Compound & Symmetry & System & Method & Remark & Result & expt. \\
\hline
HfFeB$_4$(010) surface & Cmmm, orthorhombic & 9.0 Å film & GAM & - & work function 4.68 eV & - \\
In3Ga2As4Sb & R3m & Hg substituting for Ga (site 2 of 2), 1 in 8 & DFT (PBEsol) & doubtful & net spin moment of the cell 0.383 μB; largest spin moment on one atom 0.036 μB & - \\
monoclinic AgCNS & - & point defect $\mathrm{Sb_{S}}$, 1 in 8 & HSE06 hybrid DFT & - & calculated widest gap near the Fermi level 2.085 eV; calculated gap between filled and empty levels 0.815 eV; net spin moment of the cell 1 μB; largest spin moment on one atom 0.391 μB & AgCNS (C2/c): band gap 3.4 eV (powder, nanostructure, diffuse reflectance) \\
Zr4NiGe & I422 & - & r2SCAN+SOC & - & density of states within about 0.4 eV of the Fermi level 1.049 states/eV per atom & - \\
LiGaSeS & I2$_1$2$_1$2$_1$, orthorhombic & - & HSE06 hybrid DFT & - & mean distance from Se to its 4 nearest neighbours 2.467 Å & - \\
CaRuBN(100) surface & P4/nmm, tetragonal & 3.6 Å film & HSEsol & - & calculated band gap 0.00 eV & - \\
Cu3Au-type MgPt$_3$(111) surface & - & 9.0 Å film & DFT (PBEsol) & - & surface energy 1.75 J/m2 & - \\
ordered Mg$_{0.5}$Zn$_{0.25}$Cd$_{0.25}$S$_{0.75}$Se$_{0.25}$ & P4/mmm, tetragonal & - & r2SCAN meta-GGA & - & density of states within about 0.4 eV of the Fermi level 0.064 states/eV per atom; shear modulus (Hill average) 47.11 GPa; Young's modulus (Hill average) 118.3 GPa; elastic constant C11 140.1 GPa; elastic constant C12 50.73 GPa; elastic constant C13 50.83 GPa & - \\
ordered BaSe$_{1.5}$S$_{0.5}$ & P1, triclinic & - & DFT (PBEsol) & - & density 4.844 g/cm³; mean distance to the nearest neighbour 2.636 Å; lattice constant a 4.827 Å; lattice constant b 5.298 Å; lattice constant c 8.495 Å; mean distance from S to its nearest neighbour 2.281 Å & - \\
ordered Hf$_{0.75}$Zr$_{0.25}$C & P4/mmm, tetragonal & point defect $\mathrm{Nb_{Hf}}$ (site 1 of 2), 1 in 12 & OFR2 & - & density of states within about 0.4 eV of the Fermi level 0.152 states/eV per atom & - \\
MnFe2Al3 & - & (101) film, about 8 Å thick ({310} on the underlying cubic axes), with Ga for the outermost Al & r2SCAN meta-GGA & doubtful: the cell isn't fully relaxed & density of states within about 0.2 eV of the Fermi level 0.568 states/eV per atom; spin polarisation near the Fermi level -39.25 %; largest spin moment on one atom 3.559 μB & - \\
MgY$_3$N & Pm-3m, cubic & neutral point defect $\mathrm{Vac_{N}}$, 40-atom cell & AM05 & - & density of states within about 0.4 eV of the Fermi level 0.945 states/eV per atom & - \\